First-principles data

Al<sub>2</sub>Si<sub>2</sub>AsP [Cm] / SOGGA (remark: doubtful: it includes the strain energy of another functional's geometry) / heat of formation: -0.22 eV per atom
Al<sub>3</sub>NiNb<sub>2</sub> [P6<sub>3</sub>/mmc] / DFT-HSE06 / average DOS within approximately ±0.4 eV of the Fermi level: 0.319 states/eV per atom / isotropic shear modulus μ (Hill approximation): 121.0 GPa / Young's modulus (Voigt–Reuss–Hill average): 293.3 GPa / second-order elastic constant C<sub>11</sub>: 327.1 GPa / second-order elastic constant C<sub>12</sub>: 72.43 GPa / second-order elastic constant C<sub>13</sub>: 99.56 GPa
InHfTaC [P-6m2] / DFT-HSE06 (remark: without LO-TO splitting) / highest-frequency Γ mode without LO–TO splitting: 649 cm-1
ScAgSe<sub>2</sub> [R-3m] / optB88-vdW / atomic volume: 26.9 Å^3/atom
AlGa<sub>5</sub>Sb<sub>4</sub>As<sub>2</sub> [P3m1] / DFT-PBEsol / Debye temperature derived from elastic moduli: 261.5 K
Heusler AlCo<sub>2</sub>Ti [Fm-3m], (001) biaxial strain, ε = +3.6% / BLYP / average DOS within approximately ±0.2 eV of the Fermi level: 0.498 states/eV per atom / avg. Fermi velocity v<sub>F</sub>: 2.619 10⁵ m/s / spin polarization P close to the Fermi level: 68.62 % / largest local magnetic moment (spin contribution): 0.612 μB / energy difference ΔE with respect to the unstrained lattice: 24.48 meV per atom / mean in-plane stress σ<sub>∥</sub> (positive = tensile): 8.116 GPa; vs experimental value: unstrained AlCo2Ti (Fm-3m): ordered moment = 0.35 μB (for Co)
NbHfCo<sub>4</sub>Si<sub>4</sub> [Cmmm], +2.4% strain along the [100] axis, no transverse cell relaxation / DFT-r2SCAN / lowest zone-center optical phonon frequency (negative if imaginary): 111.9 cm-1
Cu<sub>3</sub>Ir [P6<sub>3</sub>/mmc] / DFT-PBEsol / resistivity ρ at 300 K: 17.0 μΩ-cm
L12 Pd<sub>3</sub>Fe, (110) biaxial strain, ε = +3% / DFT-HSE06 / average DOS within approximately ±0.2 eV of the Fermi level: 0.353 states/eV per atom / spin polarization P close to the Fermi level: -34.43 % / largest local magnetic moment (spin contribution): 3.871 μB / energy difference ΔE with respect to the unstrained lattice: 21.77 meV per atom / mean in-plane stress σ<sub>∥</sub> (positive = tensile): 7.984 GPa; vs experimental value: unstrained Pd3Fe (Cu3Au type, Pm-3m): ordered moment = 3.1 μB (for Fe, atomically ordered, neutron diffraction)
Y2AuZnSi2 [P-6m2] / SevenNet-0 (machine-learned potential) / heat of formation: -0.75 eV per atom
ZnCaP [C2/m], uniaxial strain ∥ [010]: +2% / r²SCAN+rVV10 / atomic volume: 21.0 Å^3/atom
PtTe [Cmcm] / DFT-PBEsol / average DOS within approximately ±0.2 eV of the Fermi level: 0.427 states/eV per atom / avg. Fermi velocity v<sub>F</sub>: 7.798 10⁵ m/s / ħω_p (directional average): 6.172 eV / orientationally averaged ρλ figure of merit: 12.00 10⁻¹⁶ Ω m²
Pd<sub>5</sub>FePt<sub>2</sub> [I4/mmm] / vdW-DF-cx / net spin moment: 0.63 Bohr magnetons per atom
AuGeSb [P213] / BLYP (remark: doubtful: it includes the strain energy of another functional's geometry) / heat of formation: 0.07 eV per atom
AuCs<sub>2</sub>I [Fm-3m] / rSCAN / heat of formation: -1.06 eV per atom
NiV [P4/mmm] / optB86b-vdW / second-order elastic constant C<sub>13</sub>: 153.0 GPa / second-order elastic constant C<sub>33</sub>: 358.0 GPa / second-order elastic constant C<sub>44</sub>: 137.2 GPa / Poisson's ratio (Hill): 0.320 / longitudinal sound velocity v<sub>l</sub> (polycrystalline): 6.534 km/s / shear sound speed (polycrystalline): 3.365 km/s
SnMgS<sub>2</sub> [P6<sub>3</sub>mc] / LDA (VWN) / computed smallest valence-to-conduction band gap at the same k-point: 1.720 eV
Ni<sub>2</sub>LaCaAs<sub>2</sub> [P-3m1] / SevenNet-0 (machine-learned potential) / isotropic shear modulus μ (Hill approximation): 25.32 GPa / Young's modulus (Voigt–Reuss–Hill average): 68.36 GPa / second-order elastic constant C<sub>11</sub>: 134.5 GPa / second-order elastic constant C<sub>12</sub>: 88.85 GPa / second-order elastic constant C<sub>13</sub>: 47.08 GPa / second-order elastic constant C<sub>33</sub>: 87.11 GPa
Pt<sub>3</sub>W<sub>2</sub> [I4/mmm] / DFT-r2SCAN / average DOS within approximately ±0.2 eV of the Fermi level: 0.719 states/eV per atom / isotropic shear modulus μ (Hill approximation): 126.5 GPa / Young's modulus (Voigt–Reuss–Hill average): 331.8 GPa / second-order elastic constant C<sub>11</sub>: 560.6 GPa / second-order elastic constant C<sub>12</sub>: 109.8 GPa / second-order elastic constant C<sub>13</sub>: 213.1 GPa
TiGaN2 [P4/mmm] / DFT-HSE06 / computed E<sub>g</sub>: 0.00 eV
Al<sub>2</sub>InP<sub>3</sub> [P3m1], (0001) biaxial strain, ε = -0.5% / DFT-r2SCAN / ε<sub>zz</sub> (z normal to the (0001) plane): 0.265 %
LaK<sub>2</sub>RbCl<sub>6</sub> [R3] / DFT-PBEsol / atomic volume: 35.1 Å^3/atom
Al<sub>2</sub>Ni<sub>2</sub>Co<sub>4</sub>Nb<sub>3</sub>Ti [Cm] / SevenNet-l3i5 (machine-learned potential) / heat of formation: -0.35 eV per atom
AlPt<sub>2</sub>V [Fm-3m] / SCAN+rVV10 / heat of formation: -0.86 eV per atom
SrPdTe [I41md] / DFT-PBEsol / atomic volume: 26.3 Å^3/atom
RuYNaH<sub>6</sub> [F-43m] / revTPSS / computed smallest valence-to-conduction band gap at the same k-point: 2.741 eV
Fe<sub>2</sub>GaV [P4/mmm] / DFT-HSE06 / bulk elastic modulus: 244 GPa
PdTiSi [P6<sub>3</sub>mc] / DFT-PBEsol / lowest zone-center optical phonon frequency (negative if imaginary): 119.6 cm-1 / phonon-limited in-plane resistivity ρ<sub>ab</sub> at 300 K: 40.16 μΩ-cm / phonon-limited electrical resistivity ρ<sub>c</sub> at 300 K: 79.87 μΩ-cm / electron-phonon mass enhancement parameter λ: 0.241 / electronic mean free path ℓ at 300 K: 10.21 nm
ZnAuSrSi<sub>2</sub> [I-4m2] / DFT-HSE06 / bulk elastic modulus: 82 GPa
PtCu3 [C2/m], on the lattice of PtAu3 / DFT-HSE06 / average DOS within approximately ±0.2 eV of the Fermi level: 0.281 states/eV per atom / avg. Fermi velocity v<sub>F</sub>: 8.850 10⁵ m/s
PdPtTe<sub>4</sub> [P-3m1] / PET-OMat-S (machine-learned potential) / atomic volume: 25.8 Å^3/atom
CuPdZrMg [F-43m] / DFT-r2SCAN / resistivity ρ at 300 K: 33.4 μΩ-cm